Ag2In (P6_3/mmc), constrained to the Cu2In lattice
functional: DFT (PBEsol)
density of states within about 0.2 eV of the Fermi level: 0.161 states/eV per atom

B11 TiCu
functional: PET-OMAD-S (machine-learned potential)
volume: 14 Å³/atom
measured: volume 14.22 Å³/atom (diffraction)

SnPtSe4 (P2/m)
functional: PBE+D3(BJ)
density: 7.779 g/cm³
mean distance to the nearest neighbour: 2.567 Å
lattice constant a: 5.346 Å
lattice constant b: 3.820 Å
lattice constant c: 6.583 Å
β of the conventional cell: 90.92 °

Cd2Zn2S3Te (Pmmm)
functional: SevenNet-l3i5 (machine-learned potential)
remark: without LO-TO splitting
highest zone-center phonon frequency: 249 cm-1

copper aluminum oxide (P3m1)
functional: MACE-MPA-0 (machine-learned potential)
lowest optical phonon at the zone centre (negative if imaginary): 100.9 cm⁻¹

GeSi2O6 (C2)
functional: r2SCAN meta-GGA
formation energy: -2.6 eV/atom

Cd2SnGeO6 (R3)
functional: MACE-MPA-0 (machine-learned potential)
lowest optical phonon at the zone centre (negative if imaginary): 97.14 cm⁻¹

Li4Cl3Br (Cmmm), -1% uniaxial strain along [100]
functional: revPBE
lowest optical phonon at the zone centre (negative if imaginary): 69.95 cm⁻¹

Ba2SrPbO (P4/mmm), +1.2% biaxial strain in the (001) plane
functional: PET-MAD-S 1.6 (machine-learned potential)
energy relative to the unstrained cell: 2.012 meV/atom
mean in-plane stress, positive in tension: 0.862 GPa

MoAl2B2 (Imm2)
functional: MACE-MPA-0 (machine-learned potential)
volume: 12 Å³/atom

CdPbSSe (R3m)
functional: DFT (PBE)
density: 7.090 g/cm³
mean distance to the nearest neighbour: 2.869 Å
lattice constant a: 4.148 Å
lattice constant c: 20.31 Å
mean distance from the Cd site to its 6 nearest neighbours: 2.839 Å

SbFeO3 (R3c)
functional: revTPSS
net magnetic moment: 0.0 μB/atom